Computed values

Q: What does DFT (PBEsol) give for orthorhombic S$_{2}$SeZn$_{3}$ in No. 44?
A: The volume is 20.2 Å³ per atom.

Q: What does r2SCAN+SOC give for monoclinic F$_{2}$H$_{3}$Na$_{5}$ in No. 12 (remark: doubtful: it includes the strain energy of another functional's geometry)?
A: The formation energy is -1.35 eV per atom.

Q: What does r2SCAN meta-GGA give for Sn3Bi2Se6 in P-31m?
A: The density of states within about 0.4 eV of the Fermi level is 0.109 states/eV per atom and the highest zone-centre vibration of the computed cell is 153.9 cm⁻¹.

Task: estimate the r2SCAN meta-GGA result for monoclinic CKN$_{4}$Na$_{3}$Si in No. 8.
Answer: highest zone-centre vibration of the computed cell 1986 cm⁻¹

Task: estimate the DFT (PBEsol) result for orthorhombic PdV$_{3}$ in No. 65.
Answer: lowest optical phonon at the zone centre (negative if imaginary) 17.89 cm⁻¹

Q: What does DFT (PBEsol) give for ilmenite-type GeMgO$_{3}$?
A: The calculated band gap is 3.92 eV.
Experiment gives GeMgO3 (Pbca) an optical gap of 5.68 eV (polycrystal, 295 K, diffuse reflectance).

Task: estimate the r2SCAN+rVV10 result for rhombohedral ordered Sn$_{0.4}$Ge$_{0.6}$Se$_{0.2}$Te$_{0.8}$ in No. 160.
Answer: lowest optical phonon at the zone centre (negative if imaginary) 34.02 cm⁻¹

Q: What does vdW-DF-cx give for orthorhombic AlV$_{2}$ in No. 63 ((010) plane strained biaxially by +2%)?
A: The calculated band gap is 0.00 eV.

Q: What does HSE06+D3 give for O1-NiO2 in P-3m1 (+1.2% shear strain between [1-100] and [0001])?
A: The lowest optical phonon at the zone centre (negative if imaginary) is 575.4 cm⁻¹.

Q: What does vdW-DF-cx give for monoclinic ordered Ge$_{0.5}$Sn$_{0.5}$Te$_{0.25}$S$_{0.25}$Se$_{0.5}$ in No. 8 (remark: doubtful: the gap is so narrow that the bands may be inverted)?
A: The hole mass (harmonic mean over directions) is 0.184 m_e.

Task: estimate the DFT (PBEsol) result for monoclinic HgI$_{6}$PdTl$_{2}$ in No. 12.
Answer: transverse speed of sound in a polycrystal 0.908 km/s and elastic Debye temperature 90.88 K

Q: What does HSE06 hybrid DFT give for GeSi7 in Cm (-1.6% biaxial strain in the (001) plane)?
A: The lowest optical phonon at the zone centre (negative if imaginary) is 95.65 cm⁻¹.

Q: What does r2SCAN meta-GGA give for Hf2GeN in P63/mmc?
A: The resistivity at 300 K is 19.1 μΩ cm.

Q: What does r2SCAN meta-GGA give for monoclinic Cu$_{2}$MgSeSiTe$_{3}$ in No. 8?
A: The calculated band gap is 1.03 eV.

Q: What does DFT (PBEsol) give for rhombohedral BaInPtZn in No. 160?
A: The density of states within about 0.2 eV of the Fermi level is 0.501 states/eV per atom, the mean Fermi velocity is 4.784 10⁵ m/s, the shear modulus (Hill average) is 18.19 GPa, the Young's modulus (Hill average) is 49.23 GPa, the elastic constant C11 is 103.3 GPa and the elastic constant C12 is 56.55 GPa.

Q: What does PET-OMAD-S (machine-learned potential) give for trigonal Cu$_{2}$P$_{2}$Ti in No. 164?
A: The shear modulus (Hill average) is 58.89 GPa, the Young's modulus (Hill average) is 155.5 GPa, the elastic constant C11 is 241.0 GPa, the elastic constant C12 is 112.0 GPa, the elastic constant C13 is 93.54 GPa and the elastic constant C33 is 219.1 GPa.

Task: estimate the MACE-MPA-0 (machine-learned potential) result for monoclinic Mg$_{3}$PbSSe$_{2}$Te in No. 8.
Answer: shear modulus (Hill average) 10.74 GPa, Young's modulus (Hill average) 29.03 GPa, Poisson's ratio (Hill average) 0.351, longitudinal speed of sound in a polycrystal 3.377 km/s, transverse speed of sound in a polycrystal 1.617 km/s and elastic Debye temperature 173.8 K

Task: estimate the MACE-MPA-0 (machine-learned potential) result for rhombohedral BeCd$_{2}$S$_{8}$Zn$_{5}$ in No. 160.
Answer: shear modulus (Hill average) 26.23 GPa, Young's modulus (Hill average) 69.49 GPa, elastic constant C11 105.0 GPa, elastic constant C12 46.49 GPa, elastic constant C13 39.87 GPa and elastic constant C33 133.4 GPa

Q: What does HSE03 give for Mn2CoSn in F-43m (+1.2% uniaxial strain along [111])?
A: The volume is 15.4 Å³ per atom.

Task: estimate the r2SCAN meta-GGA result for hexagonal AsPtSr in No. 194.
Answer: resistivity times mean free path, ρλ (along c) 94.75 10⁻¹⁶ Ω m²

Task: estimate the PET-OMat-S (machine-learned potential) result for cubic Hf$_{2}$MoPd in No. 225.
Answer: shear modulus (Hill average) 62.91 GPa, Young's modulus (Hill average) 166.6 GPa, elastic constant C11 240.9 GPa, elastic constant C12 116.7 GPa, elastic constant C44 63.46 GPa and Poisson's ratio (Hill average) 0.324

Q: What does optB86b-vdW give for orthorhombic Cu$_{2}$SnTe$_{3}$ in No. 44 (at a pressure of 3 GPa)?
A: The calculated band gap is 0.00 eV.

Q: What does r2SCAN meta-GGA give for rhombohedral Ga$_{6}$InSb$_{7}$ in No. 160?
A: The density is 5.528 g/cm³, the mean distance to the nearest neighbour is 2.664 Å, the lattice constant a is 4.379 Å, the lattice constant c is 75.18 Å and the mean distance from the Sb site to its 4 nearest neighbours is 2.684 Å.

Q: What does DFT-LDA give for orthorhombic AlSiYZn$_{2}$ in No. 44?
A: The volume is 16.6 Å³ per atom.